MACE-MPA-0 (machine-learned potential) gives Ca2La2Pd2CuAg (space group Cm) a mean atomic volume of 25.7 Å³ per atom.

GGA-PBEsol gives ZnMg₂CdS₄ (space group P3m1) (P3m1-ordered, unlike-pair fraction 10%) a mean atomic volume of 22.2 Å³ per atom.

PET-MAD-S 1.6+D3(BJ) (machine-learned potential) predicts that TiSe5 (space group Cmcm) (+2.4% biaxial strain in the (010) plane) has a mean atomic volume of 25.2 Å³ per atom.

r²SCAN gives Ga₂CdAsPO₇ (space group R3) a mean atomic volume of 14.6 Å³ per atom.

PET-OMAD-S (machine-learned potential) gives HgCdAgBSe₄ (space group I-4) (+1% [100] uniaxial strain) a mean atomic volume of 23.3 Å³ per atom.

SCAN+rVV10 gives antiperovskite SnBa₃O (biaxially strained by -3% in the (001) plane) a mean atomic volume of 30.7 Å³ per atom. Measurements on unstrained SnBa3O (Pm-3m) find a volume of 32.34 Å³/atom (diffraction).

HSE gives spinel lithium molybdate a mean atomic volume of 10.7 Å³ per atom. In experiments on Li2MoO4 (R-3), the volume is 13.49 Å³/atom (150 K, diffraction).

GGA-PBEsol gives indium monotelluride-II (-1.2% [111] uniaxial strain) a mean atomic volume of 28.8 Å³ per atom. In the lab, unstrained InTe (Fm-3m) shows a volume of 29.22 Å³/atom (diffraction).